Computed values

PBEsol run on ordered Hf0.25Zr0.5Ti0.25O2 [Pm], at 1.5 gigapascals finished: cell parameter a = 6.323 Å, cell length b = 3.935 Å, c-axis lattice parameter = 9.406 Å, crystal density = 3.809 g/cc, mean nearest-neighbour distance = 1.924 Å, shortest Hf–neighbor distance in the first coordination shell = 1.938 Å
HSE06 run on Ca3WO6 [P21/c], +2.4% biaxial strain in the (100) plane finished: cell parameter a = 5.496 Å, cell length b = 5.947 Å, c-axis lattice parameter = 9.945 Å, crystal density = 5.009 g/cc, mean nearest-neighbour distance = 2.046 Å, shortest Ca–neighbor distance in the first coordination shell = 2.313 Å; vs measured: Ca3WO6 (P21/c): a = 5.54, b = 5.79 Å (powder XRD, on the paper's own axes)
r2SCAN run on GeSi2 [I-4m2] finished: cell parameter a = 3.898 Å, c-axis lattice parameter = 16.49 Å, crystal density = 3.414 g/cc, mean nearest-neighbour distance = 2.379 Å, shortest Ge–neighbor distance in the first coordination shell = 2.393 Å, longest Ge–X distance (X = first-shell neighbor) = 2.397 Å
HSE06+D3 run on N [Cmcm], uniaxial [010] strain of +1.5% (remark: doubtful: two programs disagree under rev-vdW-DF2) finished: cell parameter a = 4.641 Å, cell length b = 6.257 Å
r2SCAN run on Mn3Ge [Fm-3m] finished: cell parameter a = 6.072 Å, crystal density = 7.044 g/cc, mean nearest-neighbour distance = 2.629 Å
r2SCAN run on cubic CdSe [F-43m] finished: cell parameter a = 6.138 Å, crystal density = 5.497 g/cc, mean nearest-neighbour distance = 2.658 Å, mean bond length at the Cd site for 4-fold coordination = 2.658 Å; vs measured: a = 6.05 Å (cubic, 300 K), density 5.66 g/cm³ (zinc blende)
r2SCAN+D3(BJ) run on Hf3S5Se [R3] finished: cell parameter a = 6.320 Å, c-axis lattice parameter = 17.87 Å, crystal density = 6.244 g/cc, mean nearest-neighbour distance = 2.552 Å
r2SCAN run on La3ScO [Pm-3m] finished: cell parameter a = 5.129 Å, crystal density = 5.880 g/cc, mean nearest-neighbour distance = 2.777 Å, mean bond length at the O site for 6-fold coordination = 2.564 Å
r2SCAN run on PdCuAsO [P4/nmm] finished: cell parameter a = 3.911 Å, c-axis lattice parameter = 8.615 Å, crystal density = 6.576 g/cc, mean nearest-neighbour distance = 2.224 Å
r2SCAN run on AuAg4 [I4/m], at 10 gigapascals finished: cell parameter a = 6.325 Å, c-axis lattice parameter = 4.028 Å, crystal density = 12.95 g/cc, mean nearest-neighbour distance = 2.824 Å, shortest Ag–neighbor distance in the first coordination shell = 2.823 Å, longest Ag–X distance (X = first-shell neighbor) = 2.841 Å
r2SCAN run on PtAu [P-3m1] finished: cell parameter a = 2.799 Å, c-axis lattice parameter = 9.662 Å, crystal density = 19.86 g/cc, mean nearest-neighbour distance = 2.799 Å
r2SCAN run on ordered Mg0.2Hg0.8S0.8Se0.2 [R3m], (0001) biaxial strain, ε = -1.6% finished: cell parameter a = 4.136 Å, c-axis lattice parameter = 51.86 Å, crystal density = 6.703 g/cc, mean nearest-neighbour distance = 2.527 Å, shortest Mg–neighbor distance in the first coordination shell = 2.442 Å, longest Mg–X distance (X = first-shell neighbor) = 2.541 Å
r2SCAN run on Ag2SnSTe2 [P3m1] finished: cell parameter a = 4.074 Å, c-axis lattice parameter = 10.16 Å, crystal density = 7.067 g/cc, mean nearest-neighbour distance = 2.862 Å
r2SCAN run on 15R-SiC [R3m], at 20 gigapascals finished: cell parameter a = 3.002 Å, c-axis lattice parameter = 36.82 Å, crystal density = 3.476 g/cc, mean nearest-neighbour distance = 1.838 Å, shortest Si–neighbor distance in the first coordination shell = 1.837 Å, longest Si–X distance (X = first-shell neighbor) = 1.846 Å; vs measured: SiC (15R, R3m) at ambient pressure: a = 3.073, c = 37.7 Å, density 3.21 g/cm³
r2SCAN run on La2Pd2O5 [P42/m] finished: cell parameter a = 6.710 Å, c-axis lattice parameter = 5.625 Å, crystal density = 7.482 g/cc, mean nearest-neighbour distance = 2.145 Å, mean bond length at the La site for 8-fold coordination = 2.554 Å; vs measured: a = 6.703, c = 5.63 Å (diffraction), density 7.555 g/cm³ (powder, X-ray)
r2SCAN run on KIrS2 [R3m] finished: cell parameter a = 3.692 Å, c-axis lattice parameter = 20.50 Å, crystal density = 6.081 g/cc, mean nearest-neighbour distance = 2.580 Å
PBEsol run on CrCo8 [I4/mmm] (remark: doubtful) finished: cell parameter a = 7.341 Å, c-axis lattice parameter = 3.461 Å, crystal density = 9.322 g/cc, mean nearest-neighbour distance = 2.446 Å
r2SCAN run on ordered Ga2.5Al0.5NP2 [P3m1], (11-20) biaxial strain, ε = -0.8% finished: cell parameter a = 3.633 Å, c-axis lattice parameter = 17.77 Å, crystal density = 4.283 g/cc, mean nearest-neighbour distance = 2.153 Å, shortest P–neighbor distance in the first coordination shell = 2.278 Å, longest P–X distance (X = first-shell neighbor) = 2.344 Å
r2SCAN run on MgCd2Te3 [Cmc21] finished: cell parameter a = 13.83 Å, cell length b = 7.984 Å, c-axis lattice parameter = 7.558 Å, crystal density = 5.029 g/cc, mean nearest-neighbour distance = 2.811 Å, shortest Mg–neighbor distance in the first coordination shell = 2.796 Å
HSE06 run on ordered In0.2Ga0.6Al0.2As0.4Sb0.6 [Cm], at 6 gigapascals finished: cell parameter a = 13.69 Å, cell length b = 4.144 Å, c-axis lattice parameter = 10.20 Å, crystal density = 5.704 g/cc, mean nearest-neighbour distance = 2.493 Å, shortest In–neighbor distance in the first coordination shell = 2.704 Å
r2SCAN run on ordered Mg0.6Zn0.4O [R-3m], (0001) biaxial strain, ε = +0.8% finished: cell parameter a = 3.018 Å, c-axis lattice parameter = 36.38 Å, crystal density = 4.926 g/cc, mean nearest-neighbour distance = 2.113 Å, shortest O–neighbor distance in the first coordination shell = 2.102 Å, longest O–X distance (X = first-shell neighbor) = 2.146 Å
HSE06 run on ordered Ga0.25Al0.75P0.75Sb0.25 [Cm], at 2 gigapascals finished: cell parameter a = 14.68 Å, cell length b = 3.951 Å, c-axis lattice parameter = 6.834 Å, crystal density = 3.455 g/cc, mean nearest-neighbour distance = 2.390 Å, shortest Ga–neighbor distance in the first coordination shell = 2.409 Å
HSE06 run on Sr2PtH4 [I4/mmm] finished: cell parameter a = 3.837 Å, c-axis lattice parameter = 14.05 Å, crystal density = 6.013 g/cc, mean nearest-neighbour distance = 2.091 Å, shortest Sr–neighbor distance in the first coordination shell = 2.421 Å, longest Sr–X distance (X = first-shell neighbor) = 2.740 Å
r2SCAN run on La3PdAl3Si2 [P-62m] finished: cell parameter a = 7.217 Å, c-axis lattice parameter = 4.452 Å, crystal density = 5.460 g/cc, mean nearest-neighbour distance = 2.865 Å
PBEsol run on NiPbF6 [R-3] finished: cell parameter a = 5.173 Å, c-axis lattice parameter = 14.12 Å, crystal density = 5.781 g/cc, mean nearest-neighbour distance = 1.969 Å; vs measured: a = 5.21, c = 14 Å
r2SCAN+D3(BJ) run on 3R-WS2 [R3m], uniaxial [11-20] strain of -0.5% finished: cell parameter a = 3.170 Å, c-axis lattice parameter = 18.57 Å, crystal density = 7.667 g/cc, mean nearest-neighbour distance = 2.402 Å, shortest W–neighbor distance in the first coordination shell = 2.402 Å, longest W–X distance (X = first-shell neighbor) = 2.407 Å; vs measured: unstrained WS2 (3R, R3m): a = 3.16, c = 18.45 Å, density 7.73 g/cm³
r2SCAN run on NiAs-type TiAs, at 2 gigapascals finished: cell parameter a = 3.649 Å, c-axis lattice parameter = 6.017 Å, crystal density = 5.876 g/cc, mean nearest-neighbour distance = 2.589 Å, shortest As–neighbor distance in the first coordination shell = 2.589 Å, longest As–X distance (X = first-shell neighbor) = 2.589 Å; vs measured: TiAs (β, NiAs type, P63/mmc) at ambient pressure: a = 3.64, c = 6.15 Å
r2SCAN run on Bi2O2Se [I4/mmm], at 5 gigapascals finished: cell parameter a = 3.844 Å, c-axis lattice parameter = 11.99 Å, crystal density = 9.917 g/cc, mean nearest-neighbour distance = 2.484 Å, shortest Se–neighbor distance in the first coordination shell = 3.225 Å, longest Se–X distance (X = first-shell neighbor) = 3.844 Å; vs measured: Bi2O2Se (tetragonal layered, I4/mmm) at ambient pressure: a = 3.88, c = 12.16 Å
r2SCAN run on Rh2Cu3 [I4/mmm], at 8 gigapascals finished: cell parameter a = 2.631 Å, c-axis lattice parameter = 17.50 Å, crystal density = 10.88 g/cc, mean nearest-neighbour distance = 2.530 Å, shortest Cu–neighbor distance in the first coordination shell = 2.459 Å, longest Cu–X distance (X = first-shell neighbor) = 2.631 Å
PBEsol run on SrPtAs2 [P2/m] finished: cell parameter a = 4.736 Å, cell length b = 4.031 Å, c-axis lattice parameter = 4.877 Å, crystal density = 7.848 g/cc, mean nearest-neighbour distance = 2.630 Å, angle β between the conventional lattice vectors a and c = 100.6 degrees
r2SCAN run on Mg3Zn2Te5 [I-4m2], +0.75% uniaxial strain along [001] finished: cell parameter a = 4.448 Å, c-axis lattice parameter = 32.08 Å, crystal density = 4.405 g/cc, mean nearest-neighbour distance = 2.721 Å, shortest Te–neighbor distance in the first coordination shell = 2.677 Å, longest Te–X distance (X = first-shell neighbor) = 2.787 Å
r2SCAN run on LaCu2Zn2 [I4/mmm], (110) biaxial strain, ε = +2% finished: cell parameter a = 4.090 Å, c-axis lattice parameter = 10.89 Å, crystal density = 7.247 g/cc, mean nearest-neighbour distance = 2.626 Å, shortest Zn–neighbor distance in the first coordination shell = 2.517 Å, longest Zn–X distance (X = first-shell neighbor) = 2.517 Å